When trigonal GeSi2 (#164) is calculated with DFT (PBE), the electron effective mass m* is 0.28 m_0.
When rhombohedral Li2TaNbS6 (#148) is calculated with DFT (PBE), the calculated band gap is 0.00 eV.
When trigonal CaInAs (#156) is calculated with SevenNet-0+D3(BJ) (machine-learned potential), the second-order elastic constant C44 is 22.36 GPa.
When TaOTe (Cmmm) is calculated with DFT (PBE), the V/N is 18.8 Å³/atom.
When orthorhombic Li4TiO4 (lithium orthotitanate) (#63) (+6.75% shear deformation between [001] and [010]) is calculated with SevenNet-0 (machine-learned potential), the strain energy Es is 5.871 meV/atom and the shearing stress is 2.704 GPa.
When hexagonal Sc2ZnSiO6 (#187) is calculated with DFT (PBEsol), the electron effective mass m* is 0.53 m_0.
When OsSi (P63/mmc) (started as wurtzite) is calculated with PET-OMAD-S (machine-learned potential), the V/N is 17.1 Å³/atom. Experimentally, OsSi (P213) has a volume of 13.22 Å³/atom (diffraction).
When orthorhombic Mg3Zn2S5 (#71) ([010] axis strained by -3%, remaining dimensions unchanged) is calculated with DFT (PBEsol) (remark: doubtful), the direction-averaged hole mass mh (harmonic mean) is 0.683 m_0.
When Ba3Ti2PbO9 (Cmmm) is calculated with r2SCAN meta-GGA (remark: doubtful), the electron effective mass m* is 0.47 m_0.
When rhombohedral TiBiRu2O6 (#146) ((11-20) in-plane biaxial strain of +3%) is calculated with MACE-MPA-0 (machine-learned potential), the V/N is 12.0 Å³/atom.
When tetragonal WMoGe2Si2 (#99) (+1% strain applied along the [110] axis) is calculated with PW91, the calculated band gap is 0.00 eV.
When hexagonal Zr2SiO3 (#187) is calculated with DFT (PBEsol), the average DOS within approximately ±0.2 eV of the Fermi level is 0.493 states/eV per atom.
We ran DFT (PBEsol) on LaYNi2Se6 (P4/mmm) and found that its average DOS within approximately ±0.2 eV of the Fermi level is 0.594 states/eV per atom.
When a two-dimensional (2D) nanosheet of ZrSn3S8 (uniaxial strain of -1.5% in the sheet plane, transverse to the shortest primitive vector) is calculated with DFT-LDA, the E_vac − E_VBM is 6.82 eV.
We ran DFT (PBE) on BiSc2N3 (Immm) and found that its enthalpy of formation is -0.88 eV per atom.
When monoclinic Li2As3 (#12) is calculated with SCAN (remark: doubtful: it includes the strain energy of another functional's geometry), the enthalpy of formation is -0.33 eV per atom.